Computed values

With PBE, we obtain for a (11-20) film of CdGeN2 (about 8 Å thick (on the ordered crystal's own axes), with Pb for the outermost Cd) an ionization energy of 4.5 eV.

With RPBE+D3, we obtain for the (100) surface of GaSb (I-4m2) (16.6 Å film) a density of states within about 0.2 eV of the Fermi level of 0.423 states/eV per atom.

Calculations on cubic Hf$_{2}$RuNi(1 1 0) (Fm$\bar{3}$m) (d$_{slab}$ = 6.8 Å) with PBE yield a work function of 4.1 eV.

Calculations on hexagonal Y$_{4}$SbAsS$_{3}$ (P$\bar{6}$m2) with PBEsol yield a highest zone-centre vibration of the computed cell of 346.0 cm⁻¹ and an energy of mixing from Y4As2S3 and Y4Sb2S3 in the P-6m2 structure of 13.88 meV/atom.

With PBEsol, we obtain for hexagonal SrZn$_{3}$Cu$_{2}$ (P6/mmm) a formation energy of -0.2 eV per atom.

With PET-OMAD-S+D3(BJ) (machine-learned potential), we obtain for rhombohedral ordered GaP$_{0.8}$As$_{0.2}$(11$\bar{2}$0) (R3m) (d$_{slab}$ = 5.8 Å) a surface energy of 1.1 J/m².

Calculations on a nanosheet of tetragonal GeS$_{2}$ (germanium disulfide) (P4$_{2}$/nmc) (1-layer slab) with HSE06@PBE yield a calculated smallest direct gap of 2.796 eV.

Calculations on Si-site P in trigonal SnGeSi (P$\bar{3}$m1) (1 out of 8) with PBEsol yield a lattice constant a of 4.168 Å, a lattice constant c of 10.12 Å, a mean distance from the doped site to its 4 nearest neighbours of 2.465 Å and a change in volume per atom of -0.171 %.

Calculations on rhombohedral ordered Sn$_{0.25}$Si$_{0.25}$Ge$_{0.5}$ (R3m) with optB88-vdW (remark: doubtful: it includes the strain energy of another functional's geometry) yield a formation energy of 0.1 eV per atom.

With HSE06@PBE, we obtain for the (0 0 1) surface of monoclinic YNbO$_{4}$ (yttrium niobate) (P2/c) (d$_{slab}$ = 10.5 Å) a calculated smallest direct gap of 5.614 eV. Measurements on bulk YNbO4 (C2/c) find a band gap of 4.1 eV (powder, absorption edge and luminescence excitation).

Calculations on Ta-site Nb in cubic TaFe$_{2}$ (Fd$\bar{3}$m) (1 out of 8) with PBEsol yield a density of states within about 0.4 eV of the Fermi level of 1.252 states/eV per atom, a spin polarisation near the Fermi level of -11.44 %, a net spin moment of the cell of 18.82 μB and a largest spin moment on one atom of 1.324 μB.

Calculations on C substituting for N (next to 4 Hf and 2 Ti) in HfTiN2 (P4/mmm) (under +2% of biaxial strain in the (001) plane, 1 in 16) with PBE yield a density of states within about 0.4 eV of the Fermi level of 0.408 states/eV per atom.

With HSE06@PBE, we obtain for pyrite-type zinc disulfide(0 0 1) (d$_{slab}$ = 12.0 Å) a calculated smallest direct gap of 2.973 eV.

With r2SCAN+D4, we obtain for a neutral vacancy on the In sublattice in rhombohedral ordered In$_{0.5}$Ga$_{0.5}$N (R3m) (simulation box of 28 atoms) a calculated widest gap near the Fermi level of 0.662 eV and a calculated gap between filled and empty levels of 0.662 eV. Measurements on In0.5Ga0.5N (alloy, wurtzite, P63mc) find a band gap of 1.75 eV (film, 295 K, optical absorption).

Calculations on Sc-site Zr in B2 ScRu (Pm$\bar{3}$m) (doped with 25% zirconium) with RPBE yield a density of states within about 0.4 eV of the Fermi level of 0.718 states/eV per atom.

With PET-OMat-S (machine-learned potential), we obtain for a neutral Se-on-Mo antisite in TiMoS2Se2 (P3m1) (24-atom cell, from the pure elements) (remark: doubtful: it includes the strain energy of another functional's geometry) a formation energy of 4.7 eV.